DFT results

MgCd$_2$ZnO$_4$ (space group Amm2); PBEsol; volume: 14 Å³/atom
NiO (space group R$\bar{3}$m); rigid-ion Morse (force field); volume: 9 Å³/atom; vs observed: NiO (Fm-3m): volume 9.08 Å³/atom (diffraction)
alpha-WO$_3$ (space group P4/nmm); PBE; volume: 14 Å³/atom; vs observed: volume 13.83 Å³/atom (diffraction)
SnO$_2$ (space group Pbca); r2SCAN; volume: 13 Å³/atom; vs observed: SnO2 (P42/mnm): volume 11.91 Å³/atom (diffraction)